With MACE-MPA-0 (machine-learned potential), we obtain for Ge5S4Se [Immm] an energy of formation of -0.20 eV per atom. Calculations on vacancy-ordered double perovskite potassium hexabromoplatinate with PBE yield an energy of formation of -1.09 eV per atom. Experiment gives K2PtBr6 (Fm-3m) a formation enthalpy of -1021.3 kJ/mol (298 K). With rev-vdW-DF2, we obtain for MoSeTe [P63mc, no. 186] an energy of formation of -0.45 eV per atom. With MS2, we obtain for SnGe3Si8 [P3m1] (remark: doubtful: it includes the strain energy of another functional's geometry) an energy of formation of 0.09 eV per atom. Calculations on CoMn2Ni [Pmm2, no. 25] with PBE yield an energy of formation of 0.05 eV per atom. Calculations on O7Pb3Zr2 [I4/mmm, no. 139] with PBEsol yield an energy of formation of -2.26 eV per atom. With revTPSS, we obtain for Pt2Ir2SiGe3 [Pm] an energy of formation of -0.55 eV per atom. With revPBE, we obtain for C2GeTa [P3m1, no. 156] (remark: doubtful: it includes the strain energy of another functional's geometry) an energy of formation of 0.20 eV per atom. With BLYP, we obtain for AsBaPSn2 [P4mm, no. 99] (remark: doubtful: it includes the strain energy of another functional's geometry) an energy of formation of -0.24 eV per atom. With PBE+U, we obtain for Sr6VMn3O14 [Amm2] an energy of formation of -2.72 eV per atom. With LDA, we obtain for Bi4GeTe7 [P-3m1, no. 164] an energy of formation of -0.18 eV per atom. Experimentally, it has a formation enthalpy of -231.7 kJ/mol (powder, 298 K, EMF of concentration cells). Calculations on ordered GaSe0.75S0.25 [P3m1, no. 156] with PET-OMat-S+D3(BJ) (machine-learned potential) yield an energy of formation of -0.59 eV per atom.